DFT results

Formula & Symmetry & System & Theory & Remark & Magnetic moment [μB/atom] & observed \\
\hline
tetragonal MnCuTe₂ & #123 & - & DFT-PBE & - & 1.02 & - \\
MnFe3N & P4/mmm & - & DFT (r2SCAN) & - & 2.23 & - \\
CoNi3 & Cmmm & -2% biaxial strain in the (001) plane & DFT-PBEsol & - & 0.91 & unstrained CoNi3 (Fm-3m): saturation moment per atom = 0.9 μB (extrapolated to 0 K and infinite field, magnetic induction) \\
trigonal InScMn₂O₆ & #164 & - & DFT-PBEsol & - & 0.74 & - \\
monoclinic Ti₃VO₈ & #8 & -2% biaxial strain in the (001) plane & DFT (LDA) & - & 0.08 & - \\
monoclinic Pd₂MnNiO₄ & #12 & on the lattice of Pd2CoNiO4 & DFT-PBE & - & 0.54 & - \\
CaMn2Te3 & P-3m1 & - & PBE+D2 & not the ground state & 1.60 & - \\
orthorhombic Zr₃V₂MnB₆ & #71 & - & DFT-PBE & - & 0.00 & - \\
monoclinic MnSb₂Se₄ & #12 & spins ferromagnetic & optB88-vdW & - & 0.71 & - \\
cementite (Fe₃C) & - & - & DFT (r2SCAN) & - & 1.68 & saturation moment per atom = 1.2 μB (cementite, 291 K, average per Fe atom at 18 C) \\
tetragonal TiAuCu₂ & #123 & -3% biaxial strain in the (001) plane, other dimensions held & DFT-PBEsol & - & 0.12 & - \\
monoclinic Fe₃Co₂Pd₅ & #12 & +1.6% biaxial strain in the (100) plane & DFT-PBE & - & 1.46 & - \\
tetragonal Mn₂NiF₆ & #136 & - & DFT (r2SCAN) & - & 0.00 & - \\
hexagonal Ba₃CoSb₂O₉ & #194 & - & PBE+U & - & 0.20 & saturation moment per atom = 0.1287 μB (single crystal, in a saturating field, in the basal plane, 1.3 K, pulsed-field magnetization above the 31.9 T saturation field) \\
Mn3Ni3AsP2 & P-6 & - & DFT-PBEsol & - & 0.77 & - \\
rock-salt VN & #225 & on the lattice of VC & DFT (LDA) & - & 0.00 & - \\
trigonal Cs₂LiCrF₆ & #164 & - & DFT (r2SCAN) & - & 0.30 & - \\
rhombohedral Gd₄Ti₃O₁₂ & #148 & - & PBE+U & - & 1.47 & - \\
tetragonal CoSbO₄ & #119 & +1.6% biaxial strain in the (100) plane, other dimensions held & DFT-PBEsol & doubtful & 0.17 & - \\
tetragonal MnFePtPd & #99 & - & DFT (r2SCAN) & not the ground state & 2.04 & - \\
tetragonal CoCuAl₂ & #123 & -1.5% uniaxial strain along [001] & DFT-PBE & - & 0.12 & - \\
tetragonal Fe₂PtNi & #123 & - & DFT (LDA) & - & 1.58 & - \\
trigonal WReS₃Se & #156 & - & r2SCAN+rVV10 & - & 0.13 & - \\
orthorhombic MnFe₂Pd₃Ni₆ & #25 & +2.4% biaxial strain in the (001) plane & optB88-vdW & - & 1.19 & - \\
trigonal ReSeTe & #164 & - & HSE03 & - & 0.33 & - \\
rhombohedral V₄Fe₃AgO₁₂ & #148 & - & DFT (r2SCAN) & - & 0.76 & - \\
MnNi2Zn & Pmmm & - & DFT (LDA) & - & 1.06 & - \\
tetragonal Mn₃Fe₂Ni₅ & #123 & - & DFT-PBEsol & - & 1.99 & - \\
cubic MoCo₂ & #227 & +1.5% uniaxial strain along [001], other dimensions held & DFT-PBEsol & doubtful & 0.49 & - \\
V4GaS8 & F-43m & - & hybrid DFT (HSE06) & - & 0.38 & saturation moment per atom = 0.062 μB \\
cubic AgCuCoSn & #216 & at 7.5 GPa & DFT (r2SCAN) & doubtful & 0.38 & - \\
cubic Fe₇Co & #229 & -2% uniaxial strain along [110] & DFT-PBE & - & 2.28 & - \\